Calculated properties

When PbSn2C3 (P3m1) (-1% uniaxial strain along [0001]) is calculated with PBE+D3, the volume is 17 Å³ per atom.
When CoFeSe2 (P-4m2) is calculated with rev-vdW-DF2, the formation energy is -0.3 eV per atom.
When Al2CS (R3m) is calculated with PET-OMAD-S (machine-learned potential), the lowest optical phonon at the zone centre (negative if imaginary) is 148.2 cm⁻¹.
We ran MACE-MPA-0 (machine-learned potential) on a sheet of CdZnCl4 (+3.6% biaxial strain in its plane) (remark: without LO-TO splitting) and found that its highest zone-center phonon frequency is 217 cm⁻¹.
We ran PBE0 on RbAu (Pm-3m) and found that its computed band gap is 0.8 eV.
We ran PBEsol on Cd3Se4 (C2/m) and found that its formation energy is -0.4 eV per atom.
We ran r2SCAN on Li2CoNiO4 (I-4m2) and found that its net magnetic moment is 0.3 μB per atom.
We ran r2SCAN on SrCu2O2 (I41/amd) (-1% (110) biaxial strain) and found that its energy relative to the unstrained cell is 1.514 meV/atom and its mean in-plane stress, positive in tension is -1.450 GPa.
We ran r2SCAN+D3(BJ) on Al2GaP3 (Cc) (+1.5% biaxial strain in the (001) plane) and found that its energy relative to the unstrained cell is 5.609 meV/atom and its mean in-plane stress, positive in tension is 2.966 GPa.
When ordered W0.5Mo0.5GeSi (P4mm) (+1% [110] uniaxial strain) is calculated with r2SCAN+SOC, the density of states within about 0.2 eV of the Fermi level is 0.105 states/eV per atom.
We ran RPBE on famatinite-type Cu3AsSe4 and found that its computed band gap is 0.0 eV. Measurements on it find a band gap of 0.88 eV (298 K).
We ran GFN1-xTB (tight binding) on karrooite (magnesium dititanate) (under +4.5% shear between [010] and [001]) and found that its energy relative to the unstrained cell is 3.941 meV/atom and its shear stress is 2.830 GPa.
When KYTi2O6 (Amm2) is calculated with PBEsol, the computed band gap is 2.1 eV.
We ran SevenNet-l3i5 (machine-learned potential) on Sn2Si3C4Ge (Cm) (+3% biaxial strain in the (001) plane) and found that its volume is 15 Å³ per atom.
When AgTa2Sb3 (P-4m2) is calculated with r2SCAN, the density of states within about 0.2 eV of the Fermi level is 0.489 states/eV per atom.
When LaIr3 (R-3m) is calculated with r2SCAN, the lattice constant a is 5.392 Å, the lattice constant c is 26.59 Å, the density is 15.97 g/cm³, the mean distance to the nearest neighbour is 2.751 Å, the shortest distance from La to its first shell of neighbours is 3.113 Å and the longest distance from La to its first shell of neighbours is 3.709 Å. When it is measured, a = 5.32, c = 26.34 Å (rhombohedral PuNi3 type, hexagonal setting, diffraction).
When Ti2ZrMoC4 (C2/m) is calculated with MACE-MPA-0 (machine-learned potential), the bulk modulus is 278 GPa.
When GaSb (gallium(III) antimonide) (R-3m) is calculated with PBEsol, the formation energy is 0.2 eV per atom. In experiments on GaSb (F-43m), the formation enthalpy is -41.9 kJ/mol.
When PdNiSi2 (Pmc21) is calculated with PBE, the formation energy is -0.5 eV per atom.
We ran PBE0 on TiO2 (P42/nmc) and found that its computed band gap is 4.7 eV. Experiment gives TiO2 (tetragonal) a band gap of 3.05 eV.
We ran WC on HfW (R-3m) and found that its density of states within about 0.2 eV of the Fermi level is 1.331 states/eV per atom and its mean Fermi velocity is 4.636 10⁵ m/s.
When fluorite-type magnesium difluoride (Fm-3m) is calculated with PBE+D4 (remark: doubtful: the cell isn't fully relaxed), the volume is 10 Å³ per atom. In experiments on MgF2 (P42/mnm), the volume is 10.88 Å³/atom (diffraction).
We ran RPBE+D3 on KSrCl3 (P4/mbm) and found that its mean electron effective mass is 0.48 electron masses.
We ran HSE06@PBE on ordered Rb0.5Li0.5TaO3 (Fm-3m) (2.5 GPa) and found that its computed smallest direct gap is 4.020 eV.
We ran PBEsol on ordered W0.5Mo0.5Si2 (C2/m) and found that its volume is 13 Å³ per atom.
When Ga7P6As (Imm2) (-2% [100] uniaxial strain) is calculated with PBE, the longest distance from Ga to its first shell of neighbours is 2.468 Å and the mean transverse strain is 0.425 %.
We ran PBE on a 2D sheet of NbSSe (in-plane strain: +1%, biaxial) (remark: doubtful) and found that its work function is 5.9 eV.
We ran PBE on VN (vanadium mononitride) (P63/mmc) (with the lattice vectors of MoN) and found that its mean distance to the nearest neighbour is 2.176 Å and its mean distance from the V site to its 6 nearest neighbours is 2.176 Å.
When ordered Ba0.5Sr0.5TiO3 (Cm) (+1% axial strain along [100] at fixed cross-section) is calculated with PBEsol, the computed smallest direct gap is 2.389 eV. Experimentally, Ba0.5Sr0.5TiO3 (alloy, Pm-3m) has a smallest direct gap of 3.96 eV (film, optical transmittance).
When KMgSb (P4/nmm) is calculated with rSCAN, the mean electron effective mass is 0.29 electron masses.
When InAlO3 (C2/m) is calculated with PBE (remark: doubtful), the hole mass (harmonic mean over directions) is 0.837 m_e.
When indium(III) antimonide-I is calculated with rev-vdW-DF2, the computed band gap is 0.0 eV. Measurements on it find a band gap of 0.17 eV (sphalerite, 300 K, direct).